{"formula": "MnSc₂S₂Se₂", "sg": "P1", "xc": "TPSS", "net magnetic moment [μB/atom]": 0.71}
{"formula": "PtN₂ (platinum dinitride)", "sg": "Pa3̄", "case": "+1.5% uniaxial strain along [001], other dimensions held", "xc": "r2SCAN", "lowest optical phonon at the zone centre (negative if imaginary) [cm⁻¹]": 175.6, "mean electronic relative permittivity": 18.82, "long-wavelength refractive index (mean over directions)": 4.338}
{"formula": "orthorhombic zirconium(IV) molybdate", "case": "+2% uniaxial strain along [001], other dimensions held", "xc": "r2SCAN", "static dielectric constant": 12.0}
{"formula": "SrAg₄Sb₂", "sg": "R3̄m", "case": "+1% uniaxial strain along [11-20]", "xc": "r2SCAN", "volume [Å³/atom]": 23.6, "observed": "unstrained SrAg4Sb2 (R-3m): volume = 23.19 Å³/atom (295 K, diffraction)"}
{"formula": "Zn₂SSe", "sg": "R3m", "xc": "r2SCAN", "lattice constant a [Å]": 3.907, "lattice constant c [Å]": 19.16, "density [g/cm³]": 4.757, "mean distance to the nearest neighbour [Å]": 2.361, "shortest distance from Zn to another atom [Å]": 2.328}
{"formula": "GeSi₃", "sg": "R3̄", "case": "+1% biaxial strain in the (0001) plane", "xc": "GFN1-xTB (tight binding)", "calculated band gap [eV]": 0.00}
{"formula": "Zr₂RuRh", "sg": "Fm3̄m", "xc": "r2SCAN", "volume [Å³/atom]": 17.5}
{"formula": "Ba₂SrCa", "sg": "Pmmm", "xc": "PBEsol", "lattice constant a [Å]": 4.744, "lattice constant b [Å]": 6.559, "lattice constant c [Å]": 6.572, "density [g/cm³]": 3.267, "mean distance to the nearest neighbour [Å]": 4.047}